Simulation summary

SOGGA11-X predicts that ordered AlP0.5Sb0.5 (space group R3m) (at 4 GPa) has a calculated band gap E_g of 2.60 eV.

AM05 predicts that YAu5As (space group P4/mmm) has a calculated band gap E_g of 0.00 eV.

vdW-DF-cx gives zinc oxide (space group P6_3mc) a calculated band gap E_g of 0.67 eV. Experimentally, ZnO (phase not stated) has a band gap of 3.25 eV (host of activated phosphor).

r2SCAN+D3(BJ) predicts that CdI2-type titanium ditelluride (+1% uniaxial deformation along [1-100]) has a calculated band gap E_g of 0.00 eV. As measured, unstrained TiTe2 (P-3m1) has a band gap of 0 eV (metallic, no gap).

HSE06 predicts that Cs2RbAlF6 (space group R-3) (on the lattice of Cs2RbRhF6) has a calculated band gap E_g of 8.53 eV.

HISS+SOC gives Co2MoSi3 (space group P-4m2) (remark: doubtful) a calculated band gap E_g of 0.57 eV.

HSE06 gives ZnSnSSe (space group R-3m) a calculated band gap E_g of 0.00 eV.

HISS gives Mg2La3Zn (space group Cmmm) a calculated band gap E_g of 0.00 eV.